Calculated properties

formula, space group, system, method, result, experiment
monoclinic scandium sulfide Sc2S3, C2/c, "(0 1 0) face, d_slab = 21.7 Å", WC, electron affinity 4.48 eV, -
cubic LaMn7O12, -, -, PBEsol+U, density of states within about 0.4 eV of the Fermi level 0.150 states/eV per atom; spin polarisation near the Fermi level 100 %; largest spin moment on one atom 4.028 μB, "LaMn7O12 (C2/m): ordered moment = 3.86 μB (for Mn, the largest, on the A-site manganese, at 1.5 K, by neutron diffraction, on a powder)"
hexagonal Pt2SnBi intermetallic, P-6m2, "(11-20) face, d_slab = 8.5 Å", DFT (r2SCAN), work function 4.50 eV, -
monoclinic Zn10STe9, Cm, -, DD-r2SCANH, calculated widest gap near the Fermi level 1.865 eV; calculated gap between filled and empty levels 1.865 eV, -